RbGaF$_4$ (No. 119), fixed CsGaF$_4$ cell; PBE; average nearest-neighbor distance ⟨d$_{NN}$⟩ 2.020 Å; mean bond length between the Rb site and its 8 nearest neighbours 3.178 Å
sodium oxide (No. 224); PET-MAD-S 1.6 (machine-learned potential); average volume per atom 20.5 Å^3/atom [observed: Na2O (Fm-3m): volume 14.25 Å³/atom (diffraction)]
In$_3$AlSb$_2$As$_2$ (No. 5); PET-OMAD-S (machine-learned potential); Θ$_D$ (elastic) 225.1 K
Rb2CuBiCl6 (P4/mmm); PBE; formation energy per atom -1.24 eV atom⁻¹
Na$_2$TaNbO$_6$ (No. 146); SevenNet-0 (machine-learned potential) (remark: without LO-TO splitting); highest-frequency Γ mode without LO–TO splitting 899 cm-1
tungsten phosphide (No. 187); PET-OMat-S (machine-learned potential); elastic constant C$_{44}$ 170.9 GPa
W$_3$O$_5$Se$_4$ (No. 38), fixed W$_3$O$_5$S$_4$ cell; rev-vdW-DF2; calculated band gap E$_g$ 0.00 eV
rubidium hexafluoroantimonate (No. 148), biaxial ε$_∥$ = -2.4%, (10$\bar{1}$0) plane; PBE0@PBE; calculated band gap E$_g$ 8.31 eV
wurtzite ZnSe (P63mc); rVV10; calculated direct band gap 0.917 eV [observed: band gap 2.8 eV (wurtzite)]
BaSrZr2O6 (Pmm2), -0.5% uniaxial strain along [010]; PBEsol (remark: doubtful); reciprocal of the direction-averaged inverse hole effective mass 1.374 m₀
ScGaS3 (P3m1), at 1.5 GPa; MACE-MPA-0+D3(BJ) (machine-learned potential); average volume per atom 20.3 Å^3/atom
delta′-LiAl3 (Pm-3m); r2SCAN+D3(BJ)-ATM; average DOS within approximately ±0.2 eV of the Fermi level 0.290 states/eV per atom; mean Fermi speed 12.53 10⁵ m/s